First-principles data

According to PBE, GaAl7As8 (P-4m2) (+3% biaxial strain in the (001) plane) has a volume of 24 Å³/atom.
At the PBE+U level, ScV3ZnO8 (Cc) shows a volume of 11 Å³/atom.
At the LDA level, Hg2SSe (P-4m2) shows a volume of 26 Å³/atom.
At the r²SCAN level, Sr3Ti2SnO9 (P4/mmm) ((001) in-plane biaxial strain of +4.5%) shows a volume of 13 Å³/atom.
At the MACE-MPA-0+D3(BJ) (machine-learned potential) level, MgZn2Se3 (P3m1) shows a volume of 24 Å³/atom.
According to PET-OMat-S+D3(BJ) (machine-learned potential), Bi4Sb2Te9 (C2/m) ((001) in-plane biaxial strain of +3%) has a volume of 34 Å³/atom.
According to PBE, beta-NaFeO2-type magnesium silicon nitride has a volume of 11 Å³/atom.
According to SevenNet-0 (machine-learned potential), PtHg4 (Im-3m) has a volume of 26 Å³/atom. As measured, PtHg4 (Im-3m) has a volume of 23.67 Å³/atom (diffraction).
According to PET-MAD-S 1.6 (machine-learned potential), La2Ag4TlCd (P4/mmm) has a volume of 24 Å³/atom.
At the PBEsol level, In2TeS (Ima2) (+2% uniaxial strain along [100]) shows a volume of 28 Å³/atom.
According to LDA, In2GaAlO4 (P-3m1) has a volume of 12 Å³/atom.
At the PET-OMAD-S (machine-learned potential) level, magnesium ditelluride (MgTe2) (P63/mmc) shows a volume of 32 Å³/atom. When MgTe2 (Pa-3) is measured, the volume is 28.89 Å³/atom (diffraction).
At the PBE level, MnFe2Pt (Pmm2) (-3% uniaxial strain along [010]) shows a volume of 13 Å³/atom.
According to rVV10, Hf4S2Se3Te3 (P3m1) has a volume of 27 Å³/atom.
At the PBE level, cadmium antimonide (CdSb) (P63/mmc) shows a volume of 28 Å³/atom. When CdSb (Pbca) is measured, the volume is 28.46 Å³/atom (diffraction).
At the PBEsol level, In7AlN7As (Pm) shows a volume of 16 Å³/atom.
According to PBE+D3(BJ), In4TeSeS2 (P3m1) (P3m1 chemical order, 25% hetero-pairs) has a volume of 29 Å³/atom.
According to PBEsol, wurtzite cadmium telluride (P63mc) ((0001) in-plane biaxial strain of -2%) has a volume of 33 Å³/atom. In experiments on unstrained CdTe (F-43m), the volume is 34.01 Å³/atom (diffraction).
At the revPBE level, rock-salt niobium monocarbide shows a volume of 11 Å³/atom. In the lab, it shows a volume of 11.16 Å³/atom (diffraction).
According to PBE, GeSnO3 (Amm2) has a volume of 14 Å³/atom.
According to r²SCAN, tin carbide (SnC) (P63mc) has a volume of 16 Å³/atom.
At the PET-OMAD-S (machine-learned potential) level, InGaBP3 (P3m1) shows a volume of 19 Å³/atom.
According to r²SCAN, Sr2HfTiO6 (Amm2) (ε_[100] = +1.2%, uniaxial) has a volume of 13 Å³/atom.
According to PBE, InGa2AlO6 (Cm) ((001) in-plane biaxial strain of +1.5%) has a volume of 12 Å³/atom.